In experiments on Na3Sb (P63/mmc), the band gap is 1.1 eV (hexagonal, Na3As type, n-type). hexagonal Na3Sb [P63/mmc] was studied in GW (G0W0 from PBEsol), where its calculated band gap equals 0.93 eV.
TiSi3C4 [P3m1] was studied in DFT-PBEsol, where its lattice constant a equals 3.120 Å, its lattice constant c equals 20.73 Å, its density equals 3.424 g/cm³, its mean distance to the nearest neighbour equals 1.908 Å, its shortest distance from Ti to its first shell of neighbours equals 1.962 Å and its longest distance from Ti to its first shell of neighbours equals 2.072 Å.
FeCo3 [P-6m2] was studied in DFT-PBE, where its volume equals 11.1 Å³ per atom.
In the lab, unstrained TiO2 (anatase, I41/amd) shows a band gap of 3.2 eV. Within GW (G0W0 from PBEsol), anatase TiO2 [I4_1/amd] (biaxial ε∥ = -1.5%, (001) plane) is found to have a calculated band gap of 3.89 eV.
InTe2 [P-3m1] (biaxial ε∥ = -1%, (001) plane) was studied in DFT-r2SCAN, where its density of states within about 0.2 eV of the Fermi level equals 0.555 states/eV per atom.
Within AM05, Ga2PCl [R-3m] is found to have a calculated band gap of 0.00 eV.
Cd6SSe2Te3 [Cm] was studied in PET-OMAD-S (machine-learned potential), where its bulk modulus equals 46 GPa.
Within r2SCAN+rVV10, Cu2InGaO4 [P-3m1] (remark: doubtful: it includes the strain energy of another functional's geometry) is found to have a formation energy of -1.42 eV per atom.